Computed values

beta-Al2TiO5 (Cmcm) (+2.4% uniaxial strain along [010]) was studied in MACE-MPA-0 (machine-learned potential), where its energy relative to the unstrained cell equals 5.068 meV/atom and its uniaxial stress, positive in tension equals 6.421 GPa.

As measured, RuAl (Pm-3m) has a volume of 13.39 Å³/atom (diffraction). monoclinic ruthenium aluminide (P2/m) was studied in r²SCAN+SOC, where its volume equals 13.7 Å³/atom.

tetragonal As1 Ga4 N2 P1 (I-42m) was studied in HSE06, where its calculated band gap equals 0.00 eV.

HgBe4S5 (I-4m2) (-3% uniaxial strain along [110], other dimensions held) was studied in r²SCAN+D4, where its mean electronic relative permittivity equals 5.715 and its long-wavelength refractive index (mean over directions) equals 2.391.

monoclinic B2 Cu2 S3 Se1 (C2) ((001) in-plane biaxial strain of +1%) was studied in PBEsol+D3(BJ), where its calculated band gap equals 1.69 eV.

MgBi2O6 (P42/mnm) was studied in r2SCAN (remark: without LO-TO splitting), where its top optical phonon equals 675 cm-1.

Within r2SCAN, trigonal Al2 C2 Mo1 Ti3 (P3m1) is found to have a volume of 13.6 Å³/atom.

Within r2SCAN, monoclinic F8 K1 Rb1 Sb2 (C2) is found to have a density of 3.829 g/cm³, a mean distance to the nearest neighbour of 2.131 Å, a lattice constant a of 12.97 Å, a β of the conventional cell of 107.8 ° and a mean distance from the Sb site to its 4 nearest neighbours of 2.016 Å.

Within PBEsol, orthorhombic Ag1 Ca2 Pd2 (Immm) is found to have an energy of formation of -0.57 eV/atom.

Within rev-vdW-DF2, tetragonal Al1 Ga4 N5 (I4/m) (remark: doubtful: it includes the strain energy of another functional's geometry) is found to have an energy of formation of -0.37 eV/atom.

Within rVV10, trigonal F2 O6 P2 Ti1 (P-3) (remark: without LO-TO splitting) is found to have a top optical phonon of 1082 cm-1.

rhombohedral Hg5 S2 Te3 (R3m) was studied in HSE06, where its calculated band gap equals 0.00 eV.

tetragonal Ag1 Al3 Sc4 (I4/mmm) was studied in HSE06 (remark: without LO-TO splitting), where its top optical phonon equals 319 cm-1.

monoclinic zinc metaborate (C2/c) was studied in r²SCANh, where its calculated smallest direct gap equals 6.460 eV.

Within rSCAN, monoclinic Bi1 In1 S4 (P2/c) (remark: doubtful: the gap is so narrow that the bands may be inverted) is found to have a hole mass (harmonic mean over directions) of 0.206 m_e.

Measurements on CaCN2 (R-3m) find a = 3.67, c = 14.85 Å (CsCl2I type) and a density of 2.3 g/cm³ (given as specific gravity). Within r2SCAN, rhombohedral calcium cyanamide (R-3m) is found to have a lattice constant a of 3.689 Å, a lattice constant c of 14.83 Å, a density of 2.284 g/cm³ and a mean distance to the nearest neighbour of 1.539 Å.

Within SCAN, trigonal lithium hexafluorogermanate (P-31m) is found to have a calculated smallest direct gap of 7.056 eV.

Within HSE06, tetragonal B2 Hf1 Ir2 (I4/mmm) is found to have a density of states within about 0.2 eV of the Fermi level of 0.184 states/eV per atom, a shear modulus (Hill average) of 169.3 GPa, a Young's modulus (Hill average) of 426.0 GPa, an elastic constant C11 of 474.4 GPa, an elastic constant C12 of 242.8 GPa and an elastic constant C13 of 179.2 GPa.

Within B3PW91, orthorhombic Al2 Ga1 N4 Sc1 (Cmmm) is found to have a calculated band gap of 3.78 eV.

monoclinic Ca4 La1 Se6 Y1 (C2/m) was studied in r²SCAN+SOC, where its density of states within about 0.4 eV of the Fermi level equals 0.265 states/eV per atom.

Within rVV10, trigonal Hf4 S6 Se4 Sn1 (P3m1) is found to have an energy of formation of -1.30 eV/atom.

Within PET-OMAD-S (machine-learned potential), tetragonal Ga1 In1 Te5 (I-4) is found to have an energy of formation of -0.20 eV/atom.

A15 trivanadium silicide was studied in PBEsol+SOC, where its density of states within about 0.2 eV of the Fermi level equals 1.556 states/eV per atom.

Within MS-PBEl, Au3SeF2 (Immm) is found to have a density of states within about 0.2 eV of the Fermi level of 0.218 states/eV per atom.

Within M05-2X, TaGaSeCl4 (C2) is found to have a calculated band gap of 4.81 eV.

Within WC, monoclinic Ca2 S3 Se1 Zn2 (Pm) is found to have a mean electron mass of 0.36 m_e.

low quartz (silica) ((0001) in-plane biaxial strain of -2%) was studied in r2SCAN, where its energy relative to the unstrained cell equals 3.111 meV/atom and its mean in-plane stress, positive in tension equals -2.037 GPa.

rhombohedral Cr1 F6 Pb1 (R-3) was studied in r2SCAN (remark: doubtful: the cell isn't fully relaxed), where its energy of formation equals -2.70 eV/atom.

ScCu4Cd (F-43m) was studied in PET-OMAD-S (machine-learned potential), where its volume equals 14.0 Å³/atom.

Within PBEsol, BaLaAgS3 (Cmcm) (-3% uniaxial strain along [001]) is found to have an energy relative to the unstrained cell of 5.739 meV/atom and a uniaxial stress, positive in tension of -2.460 GPa.

Within MS2, tetragonal In6 Sc1 Zr1 (P4/mmm) is found to have a density of states within about 0.2 eV of the Fermi level of 0.393 states/eV per atom.

cubic Cl3 In1 Mg1 (Pm-3m) was studied in DSH, where its calculated band gap equals 5.22 eV.